NiBi6Sr5O12Br6 (Amm2, orthorhombic) / r2SCAN+rVV10 / B0 42 GPa
W2GeSi3 (Pmma) / r2SCAN meta-GGA / B0 222 GPa
AlSi5B23 (P1, triclinic) / r2SCAN+rVV10 / B0 171 GPa
Mn2Dy3Si3 (Cmcm, orthorhombic) / r2SCAN meta-GGA / B0 88 GPa
Fe4NaSb12 (Cm, monoclinic) / r2SCAN meta-GGA / B0 49 GPa [measured: Fe4NaSb12 (filled skutterudite, Im-3): bulk modulus = 94 GPa (300 K, high-pressure synchrotron powder XRD)]
Cr2TiCN2 (P-3m1) / r2SCAN meta-GGA / B0 249 GPa
InHf3N (Cmcm, orthorhombic) / r2SCAN meta-GGA / B0 149 GPa
CrThS3 (Pnma) / r2SCAN+rVV10 / B0 83 GPa
CuTa4C3 (P6_3/mmc, hexagonal) / r2SCAN meta-GGA / B0 253 GPa
MnMgKF6 (Cccm, orthorhombic) / r2SCAN+U / B0 74 GPa
lanthanum oxyselenide (I4/mmm, tetragonal) / r2SCAN+rVV10 / B0 78 GPa
OsFeY (Imma, orthorhombic) / r2SCAN meta-GGA / B0 154 GPa
SrRbI3 (Cmcm, orthorhombic) / r2SCAN meta-GGA / B0 14 GPa
Fe4O7 (C2/c, monoclinic) / r2SCAN+U / B0 133 GPa
iron diboride (Pmmn, orthorhombic) / r2SCAN meta-GGA / B0 278 GPa
TiAlN2 (R-3m, rhombohedral) / r2SCAN meta-GGA / B0 281 GPa